{"formula": "cubic Rh3Ge7", "sg": "Im-3m, No. 229", "case": "compare: mixture", "xc": "PBEsol", "volume V from the PBE functional revised for solids (PBEsol) [Å³ per atom]": 16.13, "PBEsol formation energy [eV per atom]": -0.380}
{"formula": "LiBaHTe", "sg": "P3m1", "case": "compare: mixture", "xc": "PBEsol", "volume V from the PBE functional revised for solids (PBEsol) [Å³ per atom]": 22.53, "PBEsol formation energy [eV per atom]": -1.127}
{"formula": "tetragonal BaNiSn3", "sg": "I4mm, No. 107", "case": "compare: mixture", "xc": "PBEsol", "volume V from the PBE functional revised for solids (PBEsol) [Å³ per atom]": 24.80, "PBEsol formation energy [eV per atom]": -0.534}
{"formula": "cubic Ni2ZrSn", "sg": "Fm-3m, No. 225", "case": "compare: mixture", "measured": "volume = 15.45 Å³/atom (diffraction)", "xc": "PBEsol", "volume V from the PBE functional revised for solids (PBEsol) [Å³ per atom]": 15.10, "PBEsol formation energy [eV per atom]": -0.549}
{"formula": "cubic nickel monohydride (NiH)", "sg": "Fm-3m, No. 225", "case": "compare: elements", "measured": "formation enthalpy = -4.4 kJ/mol", "xc": "PBEsol", "volume V from the PBE functional revised for solids (PBEsol) [Å³ per atom]": 6.18, "PBEsol formation energy [eV per atom]": -0.136}
{"formula": "antiperovskite MgNi3C", "case": "compare: mixture", "xc": "PBEsol", "volume V from the PBE functional revised for solids (PBEsol) [Å³ per atom]": 10.73, "PBEsol formation energy [eV per atom]": -0.165, "largest atomic magnetic moment calculated with the PBEsol functional [μ_B]": 0.00}
{"formula": "hexagonal BaAu2", "sg": "P6/mmm, No. 191", "case": "compare: mixture", "measured": "volume = 27.44 Å³/atom (diffraction)", "xc": "PBEsol", "volume V from the PBE functional revised for solids (PBEsol) [Å³ per atom]": 27.17, "PBEsol formation energy [eV per atom]": -0.679}
{"formula": "trigonal K3Bi4Te8", "sg": "P-3m1, No. 164", "case": "compare: mixture", "xc": "PBEsol", "volume V from the PBE functional revised for solids (PBEsol) [Å³ per atom]": 35.38, "PBEsol formation energy [eV per atom]": -0.475}
{"formula": "hexagonal W2CO2", "sg": "P6_3/mmc, No. 194", "case": "compare: mixture", "xc": "PBEsol", "volume V from the PBE functional revised for solids (PBEsol) [Å³ per atom]": 11.87, "PBEsol formation energy [eV per atom]": -1.305}
{"formula": "cubic AcAlO3", "sg": "Pm-3m, No. 221", "case": "compare: mixture", "xc": "PBEsol", "volume V from the PBE functional revised for solids (PBEsol) [Å³ per atom]": 11.37, "PBEsol formation energy [eV per atom]": -3.383}
{"formula": "tetragonal ZrPt5GaAl", "sg": "I4mm, No. 107", "case": "compare: mixture", "xc": "PBEsol", "volume V from the PBE functional revised for solids (PBEsol) [Å³ per atom]": 15.13, "PBEsol formation energy [eV per atom]": -0.934}
{"formula": "hexagonal GaHf11N12", "sg": "P-6m2, No. 187", "case": "compare: mixture", "xc": "PBEsol", "volume V from the PBE functional revised for solids (PBEsol) [Å³ per atom]": 11.79, "PBEsol formation energy [eV per atom]": -1.735}